Computed values

| compound | symmetry | case | method | theoretical minimum direct band gap [eV] | expt. |
|---|---|---|---|---|---|
| Bi2 Ca1 O6(112̄0) | P3̄1m, trigonal | film thickness 11.1 Å | r2SCAN meta-GGA | 1.183 | - |
| Cl1 O3 Pb1 V1(001) | Pnma, orthorhombic | film thickness 10.7 Å | r2SCAN+rVV10 | 2.115 | bulk Cl1 O3 Pb1 V1 (Pnma): band gap = 2.25 eV (powder, diffuse reflectance) |